DFT results

GFN1-xTB (tight binding) gives indium(III) nitride (InN) (under biaxial strain of +0.5% in the (11-20) plane) (remark: without LO-TO splitting) an ω_max(Γ) of 430 cm-1. In experiments on InN (F-43m), the highest zone-centre phonon is 457 cm⁻¹ (film, Raman scattering).
HSE06+D3(BJ) gives geikielite (magnesium metatitanate) a calculated energy band gap of 5.34 eV. Measurements on it find a band gap of 3.7 eV (298 K).
PBE gives Nb₄Mn₂Si₅ (space group Ibam) a highest spin moment of any atom of 2.080 μ_B.
PBE gives C15 W₂Zr (under biaxial strain of -3.6% in the (001) plane) a calculated energy band gap of 0.00 eV. When unstrained W2Zr (Fd-3m) is measured, the band gap is 0 eV (a metal, no gap).
MACE-MPA-0+D3(BJ) (machine-learned potential) gives ordered Sn₀.₅Si₀.₅O₂ (space group F-43m) an incompressibility of 103 GPa.
PBE gives AlGaInP₃ (space group Imm2) (remark: doubtful) an average electron effective mass of 0.17 mₑ.
WC gives ordered Mg₀.₅Zn₀.₅O (space group Cm) (+4.5% strain applied along the [001] axis) (remark: doubtful: it includes the strain energy of another functional's geometry) an energy difference ΔE with respect to the unstrained lattice of 13.09 meV/atom.
PBE predicts that trimagnesium diphosphide (Mg₃P₂) (space group P-3m1) (under biaxial strain of +1% in the (0001) plane) (remark: doubtful: the cell isn't fully relaxed) has an energy difference ΔE with respect to the unstrained lattice of 2.015 meV/atom and an average in-plane stress (tensile positive) of 1.462 GPa.
PBEsol predicts that CuAl3 (space group R-3m) (remark: doubtful) has a mean density of states in a window of roughly ±0.2 eV centred on E_F of 0.360 states/eV per atom.
SevenNet-l3i5 (machine-learned potential) predicts that Li₄RbCsCl₆ (space group C2/m) (under biaxial strain of -1% in the (001) plane) has a volume of 24.2 Å³ per atom.
r²SCAN gives ordered W₀.₅Mo₁.₅N (space group Cm) ((001) biaxial strain, ε_∥ = -4.5%, ε_⊥ = 0) a mean density of states in a window of roughly ±0.4 eV centred on E_F of 0.542 states/eV per atom and an average in-plane stress (tensile positive) of -40.70 GPa.
GLLB-SC predicts that rock-salt caesium chloride has a calculated direct gap E_g,dir of 9.521 eV. In experiments on CsCl (Pm-3m), the band gap is 8.3 eV.
PBEsol predicts that Sr2PdAu3Ge4 (space group Ibam) (Ibam order with 50% unlike pairs) has a mean density of states in a window of roughly ±0.4 eV centred on E_F of 0.391 states/eV per atom and an energy relative to the ordered C222 structure of 0.207 meV/atom.
PBE gives Ni3AgCu2Sn2 (space group Cmmm) (+0.8% biaxial strain in the (100) plane) a length of lattice vector a of 7.861 Å, a b of 14.79 Å, a c-axis length of 4.008 Å, a density ρ of 9.243 g/cm³, an average nearest-neighbor distance of 2.636 Å and a shortest Sn nearest-neighbour distance of 2.595 Å.
PBEsol predicts that TiGe (space group F-43m) has a calculated energy band gap of 0.21 eV.
PBE predicts that PbSnS₂ (space group Imma) has a calculated energy band gap of 0.00 eV. Experiment gives PbSnS2 (Pnma) an optical gap of 1.05 eV.